Calculations on Mn4GaAl in Cmmm with GGA-PBEsol yield an atomic volume of 11.2 Å3/atom.
With GGA-PBEsol, we obtain for orthorhombic Al2B3N5 in Imm2 (remark: without LO-TO splitting) an ω_max(Γ) of 1039 cm⁻¹.
With r2SCAN meta-GGA, we obtain for tetragonal P4Pd2Sr in I4/mmm (remark: doubtful) a phonon-induced electrical resistivity parallel to the basal plane at 300 K of 53.77 uOhm cm, a 300 K lattice-scattering resistivity along c of 196.8 uOhm cm, an electron-phonon mass enhancement parameter λ of 0.300 and a mean free path of electrons at 300 K of 13.15 nm.
Calculations on tetragonal MgNaSb in P4/nmm with BEEF-vdW yield an atomic volume of 27.9 Å3/atom. When it is measured, the volume is 27.57 Å³/atom (diffraction).
With HSE06 hybrid DFT, we obtain for SrYAl4 in F-43m an atomic volume of 21.8 Å3/atom.
With vdW-DF3-opt2, we obtain for NaCd2AlS4 in I-42m an elastic Debye temperature θ_D of 236.8 K.
With SevenNet-0 (machine-learned potential), we obtain for monoclinic CaGa4O7 in C2/c an atomic volume of 14.0 Å3/atom. In the lab, it shows a volume of 13.36 Å³/atom (diffraction).
With GGA-PBEsol, we obtain for trigonal BaCaIn2Zn2 in P-3m1 an atomic volume of 26.3 Å3/atom.